First-principles data

monoclinic ZnC4H4S4 [#5] by GGA-PBEsol → B0 19 GPa
ScNbO4 [C2/m] by PET-OMAD-S (machine-learned potential) → B0 156 GPa
MgAl2Se4 [P-42m] by GGA-PBEsol → B0 41 GPa
Ga3AlSeS5 [Cm] by PET-OMat-S (machine-learned potential) → B0 28 GPa
hexagonal ScCdGa [#187] by HSE → B0 78 GPa
La2C2P4ClF [Pm] by GGA-PBEsol → B0 36 GPa
orthorhombic ordered HgS0.75Se0.25 [#25] by GGA-PBEsol → B0 58 GPa
orthorhombic RuB [#71] by PET-OMAD-S (machine-learned potential) → B0 286 GPa; vs observed: RuB (P-6m2): bulk modulus 261 GPa (powder)
orthorhombic TiNi2 [#63] by MACE-MPA-0 (machine-learned potential) → B0 156 GPa
monoclinic AuAgSe4 [#13] by r²SCAN → B0 38 GPa
monoclinic ordered Hf1.5Zr0.5ZnN [#8] by GGA-PBEsol → B0 149 GPa
rhombohedral CuAl4Si [#166] by PET-OMat-S (machine-learned potential) → B0 80 GPa
monoclinic ZrTe2 [#11] by GGA-PBEsol → B0 54 GPa
orthorhombic ordered PbSe0.8Te0.2 [#71] by PET-OMat-S (machine-learned potential) → B0 43 GPa
kesterite Ag2ZnSnTe4 by PET-OMat-S (machine-learned potential) → B0 38 GPa
tetragonal SrRuSn3 [#107] by PET-OMat-S (machine-learned potential) (remark: doubtful: the cell is unstable against strain in DFT) → B0 59 GPa